Calculated properties

BiNa$_{2}$KBr$_{6}$ (R3, No. 146)
functional: GGA-PBEsol
E$_{form}$: -1.40 eV per atom

Sr$_{4}$GeTeI$_{2}$ (P2/m, No. 10)
functional: GGA-PBEsol
Hill shear modulus: 14.02 GPa
Hill-averaged Young's modulus: 35.02 GPa
ν (Hill average): 0.249
polycrystalline longitudinal sound velocity: 3.050 km s⁻¹
polycrystalline shear wave velocity: 1.763 km s⁻¹
Debye temperature from elastic constants: 174.8 K

Ag$_{2}$Pt$_{5}$Pd (Immm, No. 71), uniaxially strained by +0.8% along [001]
functional: r²SCAN
remark: without LO-TO splitting
highest-frequency Γ mode without LO–TO splitting: 213 cm⁻¹

Al$_{2}$GaN$_{3}$ (Imm2, No. 44)
functional: DFT-LDA
mean atomic volume: 10.6 Å^3/atom

Ti$_{3}$RuCN (Amm2, No. 38)
functional: GGA-PBEsol
mean atomic volume: 12.0 Å^3/atom

SnV$_{4}$N$_{2}$O (P$\bar{6}$m2, No. 187)
functional: GGA-PBEsol
density of states N(E) averaged over approximately E$_{F}$ ± 0.2 eV: 0.938 states/eV per atom
Hill shear modulus: 42.78 GPa
Hill-averaged Young's modulus: 120.0 GPa
elastic constant C$_{11}$: 252.0 GPa
elastic constant C$_{12}$: 209.6 GPa
elastic constant C$_{13}$: 146.4 GPa

AuNbTi (P4/nmm, No. 129), [100] axis strained by +2.4%, remaining dimensions unchanged
functional: MACE-MPA-0 (machine-learned potential)
lowest q = 0 optical phonon frequency ν$_{opt}$ (minus sign if imaginary): 72.42 cm⁻¹

Ba (Im-3m)
functional: HSEsol
theoretical electronic band gap: 0.00 eV
experiment: band gap = 0 eV (a metal, no gap)

RhCaAs (P$\bar{6}$m2, No. 187)
functional: GGA-PBEsol
ρ$_{0λ}$ within the basal plane: 7.841 10⁻¹⁶ Ω m²
ρλ product along [001]: 20.95 10⁻¹⁶ Ω m²

Ga2PN (P4/mmm), +1.2% biaxial strain in the (001) plane
functional: r²SCAN
mean atomic volume: 13.5 Å^3/atom

CeNiO3 (R-3c)
functional: MS0
E$_{form}$: -2.42 eV per atom

wurtzite InP (P63mc), -2.4% biaxial strain in the (11-20) plane
functional: GGA-PBEsol
lowest q = 0 optical phonon frequency ν$_{opt}$ (minus sign if imaginary): 44.91 cm⁻¹

Zn$_{4}$Cd$_{2}$S$_{3}$Se$_{3}$ (P3m1, No. 156), +1% (10$\bar{1}$0) biaxial strain
functional: r²SCAN
lowest q = 0 optical phonon frequency ν$_{opt}$ (minus sign if imaginary): 27.89 cm⁻¹

CoTi$_{2}$ (I4/mmm, No. 139), under 8 GPa pressure
functional: GGA-PBEsol
density of states N(E) averaged over approximately E$_{F}$ ± 0.2 eV: 0.842 states/eV per atom
average electron speed at the Fermi level: 2.788 10⁵ m/s
spin polarization near the Fermi level: 4.16 %
largest local magnetic moment (spin contribution): 0.165 μB

CaAuO2 (C2/m)
functional: DFT-LDA
theoretical electronic band gap: 1.23 eV

Cd6TeSe5 (P31m)
functional: TM
mean atomic volume: 29.4 Å^3/atom

RuPdP (F-43m)
functional: HSE
mean atomic volume: 14.1 Å^3/atom

Al$_{3}$Au$_{2}$Sr (P6/mmm, No. 191)
functional: GGA-PBEsol
lowest q = 0 optical phonon frequency ν$_{opt}$ (minus sign if imaginary): 82.20 cm⁻¹
basal-plane ρ$_{e}$-ph at 300 K: 15.17 uOhm cm
300 K lattice-scattering resistivity along c: 9.356 uOhm cm
electron-phonon coupling constant λ: 0.440
electron mean free path at 300 K: 11.81 nm

La$_{2}$Ge$_{2}$Se (R$\bar{3}$m, No. 166), [0001]–[11$\bar{2}$0] shear strain: +0.75%
functional: PET-OMat-S (machine-learned potential)
remark: without LO-TO splitting
highest-frequency Γ mode without LO–TO splitting: 200 cm⁻¹

CdY (R$\bar{3}$m, No. 166)
functional: r²SCAN
unit-cell edge length a: 5.286 Å
unit-cell edge length c: 6.476 Å
crystal density: 6.399 g/cm3
mean NN distance: 3.237 Å
average bond length from Y to its 8 closest atoms: 3.237 Å

Y$_{3}$Mg$_{5}$ (I4/mmm, No. 139)
functional: vdW-DF2
E$_{form}$: -0.09 eV per atom

Rb2In2SiGe3O12 (P1)
functional: r²SCAN
E$_{form}$: -2.05 eV per atom

Bi$_{2}$MgTe$_{4}$ (R$\bar{3}$m, No. 166), [0001]–[1$\bar{1}$00] shear strain: +3.6%
functional: optB86b-vdW
strain energy: 3.390 meV atom⁻¹
shear stress component: 0.949 GPa

VAlO$_{4}$ (F$\bar{4}$3m, No. 216), under 1.5 GPa pressure
functional: HSE12s
theoretical electronic band gap: 5.36 eV